| Crystal | Method | Maximum magnetic moment on an individual atom [μB] | Saturation magnetic polarisation J_s [T] | E(lowest non-FM order) − E(FM) [meV per magnetic atom] | measured |
|---|---|---|---|---|---|
| spinel Cr2CaO4 | r²SCAN+U | 2.50 | 0.85 | 2 | Cr2CaO4 (Pnma): ordered moment 2.88 μB (for Cr, 1.5 K, neutron powder diffraction) |